First-principles data

tetragonal Eu3Ir4Ge16 (europium iridium germanide) [I4/mmm, #139] was studied in PBE+U, where its volume per atom equals 20.9 A^3/atom.

Within LDA, rhombohedral AgLaNCl [R3m, #160] (+3% biaxial strain in the (0001) plane) is found to have a volume per atom of 19.6 A^3/atom.

Within PBE, Cd4HfSnO8 [P2/m] is found to have a volume per atom of 13.4 A^3/atom.

LiSbS2 [C2/c] (-0.8% uniaxial strain along [010]) was studied in SevenNet-0 (machine-learned potential), where its volume per atom equals 21.5 A^3/atom.

trigonal ordered In1.5Al1.5N2P [P3m1, #156] was studied in LDA, where its volume per atom equals 15.7 A^3/atom.

Within TPSS, trigonal InAl2BP4 [P3m1, #156] is found to have a volume per atom of 19.7 A^3/atom.

AlNbAs2Cl2 [P2/m] (at 2 GPa) was studied in PBE+D3(BJ), where its volume per atom equals 19.2 A^3/atom.

Within PBEsol, YLuSi2O7 [C2] (+2% uniaxial strain along [001]) is found to have a volume per atom of 12.7 A^3/atom.

tetragonal AuInSe2 (gold indium selenide) [I4/mcm, #140] was studied in LDA, where its volume per atom equals 21.2 A^3/atom.

In the lab, unstrained AlAs (F-43m) shows a volume of 22.67 Å³/atom (diffraction). wurtzite AlAs [P63mc] (-3.6% uniaxial strain along [11-20]) was studied in GFN1-xTB (tight binding), where its volume per atom equals 21.3 A^3/atom.

orthorhombic AuAg9In2 intermetallic [Cmmm, #65] (at 12 GPa) was studied in PET-OMat-S (machine-learned potential), where its volume per atom equals 16.7 A^3/atom.

Within PET-OMat-S (machine-learned potential), tetragonal Ti2AgIn intermetallic [P4mm, #99] (+1% uniaxial strain along [100]) is found to have a volume per atom of 18.5 A^3/atom.

trigonal Ga2AlN3 (gallium aluminum nitride) [P3m1, #156] (+3% biaxial strain in the (0001) plane) was studied in PBEsol, where its volume per atom equals 11.6 A^3/atom.

monoclinic ordered AgGa0.5Al0.5S2 [C2, #5] was studied in PBE, where its volume per atom equals 22.0 A^3/atom.

As measured, unstrained LiTaO3 (R3c) has a volume of 10.57 Å³/atom (293 K, diffraction). LiNbO3-type lithium metatantalate (+2.4% biaxial strain in the (11-20) plane) was studied in PET-OMAD-S (machine-learned potential), where its volume per atom equals 10.9 A^3/atom.

tetragonal ordered Sn0.75Si0.25 [P-4m2, #115] (-3% biaxial strain in the (100) plane) was studied in PBE, where its volume per atom equals 31.0 A^3/atom.

Within PBE, tetragonal Ba2PbSnO6 (barium lead tin oxide) [P4/mmm, #123] is found to have a volume per atom of 15.6 A^3/atom.

Within SevenNet-l3i5 (machine-learned potential), tetragonal Na2Mg2CS [P4mm, #99] is found to have a volume per atom of 18.1 A^3/atom.

Within r2SCAN, In2GaAs2P5 [R3m] is found to have a volume per atom of 23.2 A^3/atom.

Within vdW-DF-C09, L10 PtPd [P4/mmm, #123] (-1% biaxial strain in the (001) plane) is found to have a volume per atom of 14.7 A^3/atom.

Within MACE-MPA-0 (machine-learned potential), monoclinic MoCrSi2 (molybdenum chromium silicide) [P2_1, #4] is found to have a volume per atom of 13.8 A^3/atom.

Within GFN1-xTB (tight binding), In2PAs [Ima2] is found to have a volume per atom of 27.2 A^3/atom.

Within SevenNet-0 (machine-learned potential), Ti3Cu2Al [Pmmn] (+2.4% uniaxial strain along [010]) is found to have a volume per atom of 15.1 A^3/atom.

Within PBEsol, monoclinic ordered Mg0.25Cd0.25Zn0.5Te [Cm, #8] is found to have a volume per atom of 30.6 A^3/atom.

trigonal ordered Ta0.5Nb0.5N [P-3m1, #164] (P-3m1 order with 25% unlike pairs) was studied in PBEsol, where its volume per atom equals 10.4 A^3/atom.

Within PBEsol, cubic Mn3RhN (manganese rhodium nitride) [Pm-3m, #221] (remark: doubtful: a missing or small moment may come from starting with too little spin, or none) is found to have a volume per atom of 10.3 A^3/atom.

Within r2SCAN, orthorhombic CdPbSn intermetallic [Fmmm, #69] is found to have a volume per atom of 27.5 A^3/atom.

orthorhombic YScBN3 [Imm2, #44] was studied in PBEsol, where its volume per atom equals 11.6 A^3/atom.

Within SevenNet-0 (machine-learned potential), monoclinic K4AgAuBi2 intermetallic [C2/m, #12] (+0.5% biaxial strain in the (100) plane) is found to have a volume per atom of 36.3 A^3/atom.

Within PBEsol, SnSiO4 [P21/c] is found to have a volume per atom of 9.8 A^3/atom.

orthorhombic In2TaVO8 (indium tantalum vanadium oxide) [Amm2, #38] (+1.2% uniaxial strain along [010]) was studied in MACE-MPA-0 (machine-learned potential), where its volume per atom equals 14.9 A^3/atom.

Experimentally, Sb (R-3m) has a volume of 29.99 Å³/atom (78 K, diffraction). Within PET-OMAD-S (machine-learned potential), rhombohedral Sb [R-3m] is found to have a volume per atom of 29.8 A^3/atom.